Experiment gives C10H5FN2 (P-1) a = 6.954, b = 7.366, c = 9.149 Å (single crystal, 293 K, single-crystal X-ray diffraction, on the paper's own axes). C10H5FN2 (space group P-1) (at 1.5 GPa) was studied in r²SCAN+D3(BJ), where its lattice constant a equals 6.590 Å, its density equals 1.592 g/cm³, its mean distance to the nearest neighbour equals 1.160 Å, its shortest distance from C to its first shell of neighbours equals 1.078 Å, its longest distance from C to its first shell of neighbours equals 1.429 Å and its change in volume equals -9.025 %.

Experimentally, ZnGeAs2 (I-42d) has a band gap of 1.15 eV (chalcopyrite, 300 K). Within DFT-HSE06, chalcopyrite zinc germanium arsenide is found to have a calculated band gap of 1.03 eV.

Within DFT-PBEsol, A15 Cr$_3$Ge (-1.5% (111) biaxial strain) is found to have a volume of 11.4 Å³ per atom.

ordered KRu$_2$As$_{1.5}$P$_{0.5}$ (space group Amm2) was studied in DFT-HSE06, where its volume equals 21.4 Å³ per atom.